First-principles data

crystal	symmetry	system	experiment	theory	result
rock-salt LaO	Fm3̄m, no. 225	-	-	r2SCAN, from the Fermi surface	average plasma frequency 6.75 eV
LuNiGa4	Cmcm	wavelength: 633, thickness: 10	-	PBEsol, for the best-conducting or the mean polarisation	E_pl of the lowest plasmon mode (best-conducting or average polarization) 14.31 eV
NaAgAl	Cmcm	-	-	r2SCAN meta-GGA	computed band-gap energy 0.0 eV
KLi₁₂NaS₇	P4/nmm, no. 129	-	-	HSE06 hybrid DFT	computed band-gap energy 4.3 eV
CuHfKSe₃	Cmcm, no. 63	-	CuHfKSe3 (P21/m): band gap = 1.3 eV (powder, diffuse reflectance)	HSE06 hybrid DFT	computed band-gap energy 1.1 eV
AgLuS2	R-3m	-	-	an optimally tuned hybrid (PBE-based)	optimally tuned short-range exact-exchange fraction 26.7 %; Wannier spread Ω of the orbital used for tuning 2.35 Å²
As₇CsK₂P₄	P1, no. 1	-	-	an optimally tuned hybrid (PBE-based)	optimally tuned short-range exact-exchange fraction 19.9 %; Wannier spread Ω of the orbital used for tuning 3.52 Å²
B₂Ba₃O₆	R3̄c, no. 167	-	-	r2SCAN+rVV10	heat of formation -3.1 eV/atom
Co₅Li₃O₁₀	C2/m, no. 12	-	-	r2SCAN+U	computed band-gap energy 1.6 eV
GeLi₂Zn	F4̄3m, no. 216	-	-	HSE06 hybrid DFT	computed band-gap energy 0.3 eV
Cu₂GaLiZn₂	P3̄m1, no. 164	-	-	r2SCAN meta-GGA	mean atomic volume 13 Å³ per atom
Ca2WO5	P21/c	-	-	r2SCAN meta-GGA	magnetic moment 0.0 μB per atom